According to DFT-r2SCAN, Ti2NbB4 (Immm) has an atomic volume of 9.9 Å³/atom.
According to DFT-r2SCAN, LuAgS2 (I41md) has an atomic volume of 21.0 Å³/atom.
According to DFT-r2SCAN, radium germanide (RaGe₃) (No. 194) has an atomic volume of 27.7 Å³/atom.
According to DFT-r2SCAN, thallium lutetium tungsten oxide (TlLuW₂O₈) (No. 164) has an atomic volume of 19.1 Å³/atom.
In the lab, V3B4 (Immm) shows a volume of 8.62 Å³/atom (295 K, diffraction). According to DFT-r2SCAN, vanadium boride (V₃B₄) (No. 71) has an atomic volume of 8.4 Å³/atom.
According to r2SCAN+rVV10, Li₂ZnGa intermetallic (No. 194) has an atomic volume of 16.6 Å³/atom.
According to r2SCAN+rVV10, RhTeBr (No. 12) has an atomic volume of 25.1 Å³/atom.
According to r2SCAN+rVV10, mercury tin fluoride (Hg₂SnF₃) (No. 166) has an atomic volume of 17.5 Å³/atom.
According to DFT-r2SCAN, RbLi₂Au₃Bi₂ intermetallic (No. 166) has an atomic volume of 27.7 Å³/atom.
According to DFT-r2SCAN, lithium osmium beryllium silicide (LiOs₂Be₇Si₂) (No. 160) has an atomic volume of 9.5 Å³/atom.
At the r2SCAN+rVV10 level, rubidium sodium barium phosphide (Rb₂Na₂BaP₂) (No. 166) shows an atomic volume of 33.4 Å³/atom.
At the DFT-r2SCAN level, lithium neptunium oxide (Li₄NpO₅) (No. 87) shows an atomic volume of 9.8 Å³/atom.